Computed values

We ran DFT (r2SCAN) on a (010)-oriented Sc<sub>2</sub>In<sub>3</sub>AlN<sub>6</sub> surface (space group C2/m) (d<sub>slab</sub> = 9.6 Å) and found that its VBM depth below vacuum is 4.04 eV.
We ran HSE06@PBE on a (111)-oriented vacancy-ordered double perovskite Cs<sub>2</sub>TeI<sub>6</sub> surface (d<sub>slab</sub> = 6.7 Å) and found that its VBM depth below vacuum is 6.16 eV.
We ran DFT-PBEsol on a (001)-oriented HfZrO<sub>4</sub> surface (space group P2<sub>1</sub>) (d<sub>slab</sub> = 5.2 Å) and found that its VBM depth below vacuum is 4.59 eV.
When a freestanding sheet of Sc<sub>2</sub>SeTe<sub>2</sub> (space group R-3m) (thickness of 2 layers) is calculated with optB86b-vdW, the VBM depth below vacuum is 5.32 eV.
We ran PBE+D3(BJ) on a sheet of CrBr2 (space group C2/m) (2 layers) (remark: not the ground state) and found that its VBM depth below vacuum is 4.73 eV.
We ran HSE06@PBE on a freestanding sheet of Sn<sub>2</sub>SSe (space group Pmc2<sub>1</sub>) (thickness of 2 layers) (remark: doubtful) and found that its VBM depth below vacuum is 4.61 eV.
When a (100)-oriented LuCrO<sub>3</sub> surface (space group Pnma) (d<sub>slab</sub> = 5.5 Å) is calculated with DFT-PBEsol (remark: not the ground state), the VBM depth below vacuum is 4.00 eV.
We ran DFT-PBEsol on a (11-20)-oriented GaAlO<sub>3</sub> surface (space group R-3) (d<sub>slab</sub> = 4.9 Å) and found that its VBM depth below vacuum is 6.82 eV.
We ran HSE06@PBE on a freestanding sheet of CdZnCl<sub>4</sub> (space group C2/m) (thickness 1 layer) and found that its VBM depth below vacuum is 8.81 eV.
When a (11-20)-oriented ScGa<sub>3</sub>C<sub>3</sub> surface (space group P-6m2) (d<sub>slab</sub> = 6.9 Å) is calculated with DFT (LDA), the VBM depth below vacuum is 3.96 eV.
When a sheet of α-MoO3 (space group Pnma) (2 layers) is calculated with rev-vdW-DF2, the VBM depth below vacuum is 8.67 eV. Experiment gives MoO3 (Pnma) an ionisation energy of 9.5 eV.
When a (001)-oriented TiO<sub>2</sub> surface (space group Pnma) (d<sub>slab</sub> = 4.5 Å) is calculated with DFT-PBEsol, the VBM depth below vacuum is 6.43 eV. In experiments on TiO2 (P42/mnm), the ionisation energy is 7.57 eV (single crystal, (001) face, UPS work function plus XPS valence-band edge).
When the (11-20) surface of wurtzite SiGe (space group P63mc) (5.9 Å film, hydrogen-capped) is calculated with DFT (LDA), the VBM depth below vacuum is 5.16 eV.
When a (11-20)-oriented BeZn<sub>3</sub>S<sub>3</sub>Se surface (space group P3m1) (d<sub>slab</sub> = 5.6 Å) is calculated with DFT-PBEsol, the VBM depth below vacuum is 6.12 eV.
When the (0001) surface of hexagonal La2O3 (space group P-3m1) (6.0 Å film) is calculated with DFT-PBEsol, the VBM depth below vacuum is 5.62 eV.
We ran PW91 on a freestanding sheet of ZrSnS<sub>4</sub> (space group P2/m) (thickness of 2 layers) and found that its VBM depth below vacuum is 6.64 eV.
When a freestanding sheet of In<sub>4</sub>Se<sub>3</sub>S (space group Cm) (thickness of 2 layers) is calculated with DFT (LDA) (remark: doubtful), the VBM depth below vacuum is 5.88 eV.
When the (10-11) surface of α-Al2O3 (space group R-3c) (4.0 Å film) is calculated with r2SCAN+D3(BJ), the VBM depth below vacuum is 7.31 eV.
When a (001)-oriented GeSiO<sub>4</sub> surface (space group P2<sub>1</sub>) (d<sub>slab</sub> = 21.4 Å) is calculated with DFT-PBE, the VBM depth below vacuum is 8.07 eV.
We ran PBE0@PBE on the (100) surface of beta-Ga2O3 (space group C2/m) (17.9 Å film) and found that its VBM depth below vacuum is 8.78 eV.
When a (010)-oriented In<sub>2</sub>AlP<sub>3</sub> surface (space group Imm2) (d<sub>slab</sub> = 18.2 Å) is calculated with HSE06@PBE, the VBM depth below vacuum is 5.70 eV.
When a (110)-oriented TaP surface (space group I4<sub>1</sub>md) (d<sub>slab</sub> = 5.9 Å) is calculated with LAK, the VBM depth below vacuum is 3.87 eV.
When the (0001) surface of In2S3 (space group R-3c) (8.9 Å film) is calculated with DFT-PBEsol, the VBM depth below vacuum is 6.74 eV.
We ran r2SCAN+D3(BJ) on a freestanding sheet of Hf<sub>3</sub>SSe<sub>5</sub> (space group Cm) (thickness of 3 layers) (remark: doubtful) and found that its VBM depth below vacuum is 5.91 eV.